Simulation summary

- Pd2AuSi4 in R-3m: WC N(E) within ~0.4 eV of EF 0.317 states/eV per atom
- La3LuCr4C2Si4 in Amm2, no. 38: PET-OMat-S (machine-learned potential) incompressibility 80 GPa
- (110) Ti3Fe4Ga surface in P4/mmm, no. 123, t_film = 4.1 Å: DFT (PBEsol) (remark: doubtful) specific surface energy 2.31 J/m2
- BiSbOS2 in Cmc21, no. 36: MACE-MPA-0 (machine-learned potential) Hill shear modulus 13.73 GPa, VRH Young's modulus 34.69 GPa, max. Γ phonon freq. (computed cell) 415.7 1/cm, Poisson's ratio νH in the Hill approximation 0.264, isotropic aggregate VP 2.680 km s⁻¹, transverse wave speed cT in a polycrystalline solid 1.518 km s⁻¹
- SrPb4Se5 in Immm: DFT (r2SCAN) cell volume per atom 29.8 Å³ per atom
- Ba2Ag6As5 in I4/mmm, neutral Ag vacancy (4-fold site), 26-atom cell: DFT (r2SCAN) N(E) within ~0.4 eV of EF 0.264 states/eV per atom
- L12 VPd3: hybrid DFT (HSE06) (remark: doubtful: the average over energy may be far from the value at the Fermi level itself, and can even change the other way) N(E) within ~0.4 eV of EF 0.773 states/eV per atom, spin polarization near the Fermi level 34.67 %
- YPd4P2 in P42/mnm, neutral Y vacancy, 28-atom cell: DFT (r2SCAN) avg. 1NN radial relaxation around the defect (+ outward, − inward) -0.013 angstrom, maximum host-atom displacement 0.120 angstrom
- (11-20) ZrAuCu surface in P-6m2, no. 187, t_film = 11.2 Å: hybrid DFT (HSE06) N(E) within ~0.2 eV of EF 0.653 states/eV per atom
- (110) Mn2NiAl3 surface in P4/mmm, no. 123, t_film = 7.8 Å: MGGAC electron work function 4.60 eV
- Ag3MnF7 in Cm, (010) surface, 3.5 Å film: hybrid DFT (HSE06) (remark: doubtful: this k-mesh is coarse for a metal) EA 4.45 eV
- NaGaGeO4 in I-4, no. 82, substitutional nitrogen impurity at the oxygen site (N_O), 1 in every 20 substituted: PBEsol+D3 (remark: doubtful: it relaxed to a cell whose proportions differ from the given one's by over 8%) net μ_spin per cell 1 μB, largest local spin magnetic moment μ_spin 0.893 μB
- InBr in Cmcm, no. 63: DFT (PBEsol) unit-cell parameter a 4.466 angstrom, cell length b 12.03 angstrom, unit-cell edge length c 4.500 angstrom [measured: a = 4.46, b = 12.39, c = 4.73 Å (diffraction, on the paper's own axes)]
- CoPtNi2 in I4/mmm, (100) surface, 3.6 Å film: EAM (force field) specific surface energy 2.44 J/m2
- LiSrBi in Pnma, (100) surface, 12.1 Å film: hybrid DFT (HSE06) (remark: doubtful: the cells may differ in a second way, such as a distortion that only some of them made, so their differences needn't come from the stated change) specific surface energy 0.76 J/m2
- TiNb2Mn3 in P4/mmm, no. 123: DFT (PBEsol) elastic stiffness c13 122.7 GPa, elastic stiffness c33 419.3 GPa, elastic stiffness c44 60.32 GPa, largest local spin magnetic moment μ_spin 0.131 μB, Poisson's ratio νH in the Hill approximation 0.325, isotropic aggregate VP 6.444 km s⁻¹
- Zr2PtSi2 in P4/mbm, no. 127: DFT (PBEsol) N(E) within ~0.2 eV of EF 0.475 states/eV per atom, Hill shear modulus 94.66 GPa, VRH Young's modulus 241.2 GPa, elastic stiffness c11 295.4 GPa, elastic stiffness c12 116.3 GPa, elastic stiffness c13 136.9 GPa
- SrSiO3 in Pm-3m, no. 221, substitutional lutetium impurity at the strontium site (Lu_Sr), 1 in every 8 substituted: DFT (PBEsol) (remark: doubtful) net μ_spin per cell 0.406 μB, largest local spin magnetic moment μ_spin 0.023 μB
- Cr2Ir in Fd-3m, Sb substituting for Cr, 1 in 16: DFT (PBEsol) N(E) within ~0.4 eV of EF 0.891 states/eV per atom
- In6P3AsSb2 in Pm, no. 6, neutral antisite arsenic on the indium sublattice (As_In) (site 4 of 6), supercell size: 24 atoms: DFT (r2SCAN) calculated HOMO-LUMO gap 0.000 eV
- Ta4Pd in Fmmm, no. 69: DFT (PBEsol) incompressibility 211 GPa
- (100) ZrTa2N surface in P4/nmm, no. 129, t_film = 8.2 Å: PET-OMat-S (machine-learned potential) specific surface energy 2.31 J/m2
- Au3Zn13 in Amm2, no. 38, neutral antisite gold on the zinc sublattice (Au_Zn) (site 4 of 7), Au-rich limit, 32-atom supercell: DFT (r2SCAN) ΔEf -0.59 eV
- B20 FeSi, substitutional rhodium impurity at the iron site (Rh_Fe), 1 in every 32 substituted: DFT (r2SCAN) net μ_spin per cell 33.03 μB, largest local spin magnetic moment μ_spin 1.812 μB
- HfTi2AlN in Cmcm, no. 63: r²SCAN+SOC N(E) within ~0.2 eV of EF 0.476 states/eV per atom
- Sc2HfP2 in P4/mbm: DFT (r2SCAN) E_form -1.31 eV/atom
- (010) Bi2InO4F surface in C2/m, no. 12, t_film = 8.5 Å: hybrid DFT (HSE06) specific surface energy 0.82 J/m2
- Cs2BiF6 in Fm-3m, no. 225: DFT (PBEsol) (remark: doubtful: the average over energy may be far from the value at the Fermi level itself, and can even change the other way) N(E) within ~0.2 eV of EF 0.543 states/eV per atom
- (100) CaPdPtGe2 surface in I-4m2, no. 119, t_film = 8.6 Å: HSE12s+SOC calculated VBM–CBM gap 0.00 eV
- (100) SrPdAl3 surface in I4mm, no. 107, t_film = 8.7 Å: r²SCAN+rVV10 calculated VBM–CBM gap 0.00 eV
- LiRaAgAs2 in F222, no. 22: hybrid DFT (HSE06) N(E) within ~0.4 eV of EF 0.087 states/eV per atom
- ZrTe2 in P63mc, no. 186: rVV10 N(E) within ~0.4 eV of EF 0.357 states/eV per atom